DFT results

## ordered Ga$_{0.125}$Sc$_{0.875}$N (space group R$\bar{3}$m)
SevenNet-0 (machine-learned potential) results
remark: without LO-TO splitting
top optical phonon: 662 cm-1

## Ba$_{2}$GaSbO$_{6}$ (space group Fm$\bar{3}$m)
PBEsol results
remark: without LO-TO splitting
top optical phonon: 718 cm-1

## KHCl2 (space group R-3m)
HISS results
remark: without LO-TO splitting
top optical phonon: 814 cm-1

## Sc$_{2}$FeGa$_{4}$Ge$_{2}$ (space group I4/mmm)
PBEsol results
remark: without LO-TO splitting
top optical phonon: 314 cm-1

## NaCdPbSb (space group F-43m)
MACE-MPA-0 (machine-learned potential) results
remark: without LO-TO splitting
top optical phonon: 126 cm-1

## Zr$_{2}$FeAs$_{2}$ (space group P6$_{3}$/mmc)
SevenNet-l3i5 (machine-learned potential) results
remark: doubtful: it relaxed to a cell whose proportions differ from the given one's by over 8%; without LO-TO splitting
top optical phonon: 302 cm-1

## MoNi$_{8}$ (space group I4/mmm)
EAM (force field) results
remark: without LO-TO splitting
top optical phonon: 281 cm-1

## octafluoronaphthalene (C$_{10}$F$_{8}$), at 1.5 GPa
rVV10 results
remark: without LO-TO splitting
top optical phonon: 1638 cm-1

## KLiTlSb (space group R3m)
PET-OMAD-S (machine-learned potential) results
remark: without LO-TO splitting
top optical phonon: 353 cm-1

## Sn$_{2}$Si$_{6}$C$_{7}$Ge (space group R3m)
PET-OMAD-S (machine-learned potential) results
remark: without LO-TO splitting
top optical phonon: 867 cm-1

## thortveitite-type indium disilicate
PBEsol results
remark: without LO-TO splitting
top optical phonon: 1131 cm-1
observed: highest zone-centre phonon = 1175 cm⁻¹ (infrared spectroscopy)

## ZrFe$_{5}$B$_{2}$ (space group Immm)
PET-OMat-S (machine-learned potential) results
remark: without LO-TO splitting
top optical phonon: 533 cm-1